tetragonal BaRuIrAs2 [No. 119] / TASK / N(E) within ~0.2 eV of EF 0.308 states/eV per atom
Co3B2O6 [Pnnm] / r2SCAN+rVV10 (remark: not the ground state) / calculated largest energy gap near the Fermi level 1.052 eV / calculated highest occupied to lowest unoccupied eigenvalue gap 1.052 eV
tetragonal ScAg5 [No. 123], Cu incorporated on the Ag sublattice (next to 10 Ag), 1 in 20 / hybrid DFT (HSE06) / N(E) within ~0.4 eV of EF 0.348 states/eV per atom
monoclinic vanadium(V) oxide (V2O5) [No. 14] / rVV10 / a 5.127 Å / unit-cell edge length b 5.472 Å / c 8.022 Å / ∠(a, c) of the conventional cell 114.6 degrees
orthorhombic MgCu2SiTe2S2 [No. 31] / MACE-MPA-0 (machine-learned potential) / average volume per atom 23.5 Å3/atom
Ta7Se12 [C2/m] / r2SCAN+D3(BJ) / a 5.951 Å / unit-cell edge length b 10.31 Å / c 13.10 Å / crystallographic density Dx 9.256 g/cm3 / ⟨dNN⟩ 2.570 Å / ∠(a, c) of the conventional cell 98.72 degrees
rhombohedral BaCa2Mg2Sn2 [No. 166], Pb incorporated on the Mg sublattice, 1 in 8 / optB88-vdW (remark: doubtful: it includes the strain energy of another functional's geometry) / substitutional energy 0.35 eV
orthorhombic FePt2Ni5 [No. 65], neutral Pt antisite on the Ni site (site 1 of 3), 32-atom cell / DFT (r2SCAN) / N(E) within ~0.4 eV of EF 0.886 states/eV per atom / spin polarisation in the vicinity of the Fermi level -62.53 % / net spin magnetic moment per cell 30.37 μ_B / maximum spin magnetic moment on a single atom 3.234 μ_B
tetragonal Sr5Si2Bi [No. 140], neutral vacant Si site, 32-atom cell / vdW-DF3-opt2 / N(E) within ~0.4 eV of EF 0.470 states/eV per atom
Hf2ZrTaSi2 [Fmm2] / r2SCAN+SOC / N(E) within ~0.4 eV of EF 0.413 states/eV per atom
orthorhombic ZrIrGa2 [No. 63], Mo incorporated on the Zr sublattice, 1 in 8 / TM / N(E) within ~0.4 eV of EF 0.395 states/eV per atom
tetragonal CaScIn6 [No. 123], neutral vacant Sc site, 32-atom cell, from the pure elements / optB88-vdW (remark: doubtful: it includes the strain energy of another functional's geometry) / formation energy 1.41 eV
cubic KTO / vdW-DF-cx / average volume per atom 12.8 Å3/atom [experiment: volume = 12.69 Å³/atom (298 K, diffraction)]
rhombohedral Sc2SiS [No. 166], (11-20) slab, 5.5 Å film / PET-OMat-S (machine-learned potential) / surface energy 1.31 J/m2
IrGe4 [P3121], Lu substituting for Ir, 1 in 6 / DFT (r2SCAN) / substitutional energy 2.05 eV
tetragonal protactinium diphosphide (PaP2) [No. 129], neutral vacant P site (8-fold site), 24-atom cell / hybrid DFT (HSE06) / N(E) within ~0.4 eV of EF 0.459 states/eV per atom